Q: What does PBE+D3(BJ) give for alpha-beryllium bromide?
A: The length of lattice vector a is 5.505 Å, the b-axis length is 10.42 Å, the unit cell dimension c is 5.499 Å, the density is 3.554 g/cm3, the mean distance to the closest neighbouring atom is 2.189 Å and the average nearest-neighbor distance around Br (CN = 2) is 2.189 Å.
In the lab, BeBr2 (Ibam) shows a = 5.569, b = 10.405, c = 5.543 Å (diffraction, on the paper's own axes) and a density of 3.465 g/cm³ (orthorhombic, 298 K).

Task: estimate the LDA result for a 2D sheet of WSeTe.
Answer: theoretical direct band gap 1.510 eV